Calculated properties

rock salt gallium(II) telluride (space group Fm-3m, #225) by MACE-MPA-0 (machine-learned potential) => average volume per atom 26 A^3/atom; vs expt.: GaTe (C2/m): volume 29.94 Å³/atom (diffraction)
Ga5AlB2N8 (space group P3m1, #156), at 12 GPa by DFT-HSE06 => relative change in volume ΔV/V0 -4.775 %
TiRu2MoN4 (space group P-3m1, #164), at 6 GPa by DFT-r2SCAN => relative change in volume ΔV/V0 -1.932 %
CsKAu2Cl8 (space group C2, #5) by DFT-PBEsol (remark: doubtful) => direction-averaged hole mass mh (harmonic mean) 3.383 m_e
Zr4N2O5 (space group I4cm, #108), -1% biaxial strain in the (110) plane by DFT-r2SCAN => ΔE vs. the undeformed cell 3.067 meV atom⁻¹, half-trace of the in-plane stress tensor (compression negative) -4.086 GPa
RbPbGeO3F (space group P-6m2) by DFT-r2SCAN => direction-averaged hole mass mh (harmonic mean) 0.818 m_e
VBAsO (space group P4/nmm, #129) by MACE-MPA-0 (machine-learned potential) => average volume per atom 14 A^3/atom
SrPbV2O8 (space group P-3) by DFT-HSE06 => computed Eg^dir 3.931 eV
C6FI2N3O6 (space group C2, #5) by HISS (remark: doubtful) => direction-averaged hole mass mh (harmonic mean) 8.543 m_e
YTiGe (space group P4/nmm) by DFT-r2SCAN => single-crystal elastic constant C33 156.1 GPa, single-crystal elastic constant C44 58.35 GPa, Poisson's ratio (Voigt–Reuss–Hill average) 0.250, vL (polycrystal) 5.497 km/s, transverse elastic wave velocity in the polycrystal 3.174 km/s, elastic Debye temperature θD 380.2 K
Fe14AlSn (space group Cmmm, #65) by DFT-r2SCAN => magnetic moment 2.3 Bohr magnetons per atom
RhCo3C (space group Pm-3m, #221) by DFT-HSE06 => DOS within ~0.2 eV of EF 0.267 states/eV per atom, spin polarisation in the vicinity of the Fermi level -36.06 %, maximum site-projected spin moment 2.018 Bohr magnetons
Zn2InAs2 (space group I4/mmm) by r²SCAN-L => DOS within ~0.2 eV of EF 0.342 states/eV per atom
Au4Ni (space group I4/mmm, #139), on the lattice of Pd4Ni by DFT-HSE06 => computed VBM–CBM gap 0.0 eV
Mo2SnC (space group R3m) by PET-OMAD-S (machine-learned potential) => formation enthalpy 0.0 eV/atom
Co2Ag2CuNi (space group C2/m, #12) by DFT-HSE06 => computed VBM–CBM gap 0.0 eV